InGaP2 (Pmm2) by PBEsol+D3 -> enthalpy of formation 0.07 eV per atom
barium scandium silver telluride BaScAgTe3 (Cmcm) by DFT-PBEsol (remark: without LO-TO splitting) -> maximum zone-center phonon frequency (no LO-TO splitting) 203 cm^-1
In5AlP5Sb (Pmm2) by B3LYP -> calculated minimum direct band gap 1.260 eV
strontium lanthanum niobium oxide Sr2LaNbO6 (C2/m) by DFT-PBEsol -> direction-averaged hole mass mh (harmonic mean) 3.279 m_e
PbSn2Se3 (P-3m1) by DFT (LDA) -> cell volume per atom 26.1 Å³/atom
Ta-W-Ir-Pt compound TaWIrPt5 (Amm2) by DFT-PBEsol -> enthalpy of formation -0.46 eV per atom
Zr-Ru-Co-Ga compound ZrRuCoGa (F-43m) by WC -> calculated band gap 0.00 eV
Be2SbN3 (Cmc2_1) by PET-OMat-S (machine-learned potential) -> min. optical phonon freq. at Γ (imag. as negative) 147.8 cm^-1
Co2Ag3Ni3 (Amm2) by EAM (force field) (remark: without LO-TO splitting) -> maximum zone-center phonon frequency (no LO-TO splitting) 256 cm^-1
Y3Ru2Sn (P4/mmm) by DFT (r2SCAN) -> bulk elastic modulus 94 GPa
Sc-In-Sn compound ScInSn (Cmcm) by DFT (r2SCAN) -> DOS near EF (about ±0.2 eV) 0.498 states/eV per atom
cubic TaN by PET-OMAD-S (machine-learned potential) -> polycrystalline longitudinal sound velocity 6.107 km s⁻¹, transverse sound velocity vt of the polycrystalline aggregate 3.140 km s⁻¹, Debye temperature (elastic) 478.7 K
zinc blende MgS by DFT (r2SCAN) -> cell volume per atom 22.7 Å³/atom; vs measured: MgS (Fm-3m): volume 17.61 Å³/atom (diffraction)
calcium cobalt ruthenium germanide CaCoRuGe2 (F222), ordered, space group F222 by DFT (r2SCAN) -> ρ_calc 6.717 g/cm3, average nearest-neighbor distance ⟨dNN⟩ 2.509 Å, lattice constant a 5.781 Å, unit cell dimension b 10.16 Å, unit-cell parameter c 17.45 Å
GaAsO4 (P21/c) by SevenNet-l3i5 (machine-learned potential) -> enthalpy of formation -1.43 eV per atom; vs measured: GaAsO4 (P3121): formation enthalpy -240.6 kcal/mol (298 K)
ordered Sc0.5In0.5N (P3m1), uniaxial strain ∥ [0001]: -3.6% by DFT (r2SCAN) -> cell volume per atom 14.7 Å³/atom
tungsten molybdenum cobalt silicide W2MoCo2Si4 (P3m1) by hybrid DFT (HSE06) -> calculated band gap 0.00 eV
ordered Hf0.5Ti0.5O2 (P-42_1m), ε_biax = +0.5% in the (001) plane by hybrid DFT (HSE06) -> calculated minimum direct band gap 4.021 eV
cadmium gallium sulfide CdGa4S7 (C2/c) by TM -> calculated band gap 1.28 eV
C4H5NO4S (P-1), ε_biax = +1% in the (100) plane by GW (G₀W₀@r²SCAN) -> calculated minimum direct band gap 6.673 eV
zinc manganese tungsten oxide Zn2MnWO6 (P2_1/c) by PBEsol+DMFT -> largest long-lived d-shell local moment in the paramagnetic state 4.751 μB, instantaneous d-shell moment (maximum over sites) 4.778 μB
Mn-Fe-Pt-Pd compound MnFe4Pt3Pd4 (Pmmm), constrained to the MnFe4Pt3Ni4 lattice by MACE-MPA-0 (machine-learned potential) -> bulk elastic modulus 295 GPa
tantalum rhodium telluride Ta2RhTe6 (C2/m) by optB86b-vdW -> DOS near EF (about ±0.2 eV) 0.547 states/eV per atom
Cs2NiBrCl5 (I4mm), +2.4% biaxial strain in the (001) plane by sX-LDA (remark: doubtful) -> direction-averaged hole mass mh (harmonic mean) 2.019 m_e